{"formula": "Si", "case": "external pressure of 4 GPa", "xc": "GGA-PBE", "volume per atom [Å³ per atom]": 19.6, "experiment": "Si (Fd-3m) at ambient pressure: volume = 20.02 Å³/atom (diffraction)"}
{"formula": "rock salt NaH", "xc": "LDA", "volume per atom [Å³ per atom]": 12.9, "experiment": "volume = 14.53 Å³/atom (diffraction)"}
{"formula": "WTiCSi", "sg": "No. 25", "xc": "GGA-PBEsol", "volume per atom [Å³ per atom]": 13.0}
{"formula": "SrB2", "sg": "P6/mmm", "xc": "GGA-PBEsol", "volume per atom [Å³ per atom]": 13.5}
{"formula": "ordered AgBr0.25Cl0.75", "sg": "No. 221", "xc": "optB88-vdW", "volume per atom [Å³ per atom]": 22.8}
{"formula": "TiAlCu2", "sg": "No. 99", "xc": "EAM (force field)", "volume per atom [Å³ per atom]": 14.7, "experiment": "TiAlCu2 (Fm-3m): volume = 13.66 Å³/atom (diffraction)"}
{"formula": "wurtzite AlP", "sg": "No. 186", "xc": "LDA", "volume per atom [Å³ per atom]": 20.1}
{"formula": "fcc Ir", "sg": "Fm-3m", "xc": "r²SCAN", "volume per atom [Å³ per atom]": 14.2, "experiment": "volume = 14.15 Å³/atom (diffraction)"}
{"formula": "zinc blende ZnS", "sg": "No. 216", "case": "external pressure of 4.5 GPa", "xc": "PET-OMAD-S+D3(BJ) (machine-learned potential)", "volume per atom [Å³ per atom]": 17.8, "experiment": "ZnS (F-43m) at ambient pressure: volume = 19.84 Å³/atom (diffraction)"}
{"formula": "tetragonal LaC2", "sg": "No. 139", "case": "(001)-plane biaxial strain: +1%", "xc": "GGA-PBEsol", "volume per atom [Å³ per atom]": 16.8, "experiment": "unstrained LaC2 (I4/mmm): volume = 16.95 Å³/atom (diffraction)"}
{"formula": "LiPtGa2", "sg": "No. 225", "xc": "PET-OMAD-S (machine-learned potential)", "volume per atom [Å³ per atom]": 14.1, "experiment": "volume = 13.87 Å³/atom (diffraction)"}
{"formula": "RuCu", "sg": "No. 187", "xc": "PET-MAD-S 1.6 (machine-learned potential)", "volume per atom [Å³ per atom]": 12.8}
{"formula": "CuAu-ordered In0.5Ga0.5P", "sg": "No. 115", "case": "(001)-plane biaxial strain: +1%", "xc": "rSCAN", "volume per atom [Å³ per atom]": 23.1}
{"formula": "alpha-Sn", "sg": "No. 227", "xc": "GGA-PBEsol", "volume per atom [Å³ per atom]": 34.8, "experiment": "volume = 34.19 Å³/atom (diffraction)"}
{"formula": "rock salt PbSe", "sg": "No. 225", "case": "external pressure of 6 GPa", "xc": "PET-OMAD-S (machine-learned potential)", "volume per atom [Å³ per atom]": 25.7, "experiment": "PbSe (Fm-3m) at ambient pressure: volume = 28.67 Å³/atom (298 K, diffraction)"}
{"formula": "wurtzite HgSe", "sg": "P63mc", "xc": "GGA-PBE", "volume per atom [Å³ per atom]": 30.8, "experiment": "HgSe (F-43m): volume = 28.07 Å³/atom (diffraction)"}
{"formula": "HgCd2S3", "sg": "No. 156", "xc": "LDA", "volume per atom [Å³ per atom]": 24.1}
{"formula": "AlBAs2", "sg": "No. 156", "xc": "MACE-MPA-0 (machine-learned potential)", "volume per atom [Å³ per atom]": 18.8}
{"formula": "NbSiC2", "sg": "No. 115", "xc": "r²SCAN", "volume per atom [Å³ per atom]": 12.3}
{"formula": "hexagonal-diamond Ge", "sg": "P63/mmc", "case": "started as lonsdaleite", "xc": "LDA", "volume per atom [Å³ per atom]": 22.3, "experiment": "Ge (Fd-3m): volume = 22.63 Å³/atom (diffraction)"}
{"formula": "B1 BaSe", "case": "external pressure of 6 GPa", "xc": "LDA", "volume per atom [Å³ per atom]": 30.8, "experiment": "BaSe (Fm-3m) at ambient pressure: volume = 35.94 Å³/atom (diffraction)"}
{"formula": "Mo2CSi", "sg": "No. 187", "xc": "GGA-PBE", "volume per atom [Å³ per atom]": 12.6}
{"formula": "SnSi5", "sg": "No. 119", "xc": "LDA", "volume per atom [Å³ per atom]": 21.5}
{"formula": "BaPb2P2", "sg": "No. 164", "xc": "PET-OMat-S+D3(BJ) (machine-learned potential)", "volume per atom [Å³ per atom]": 30.0}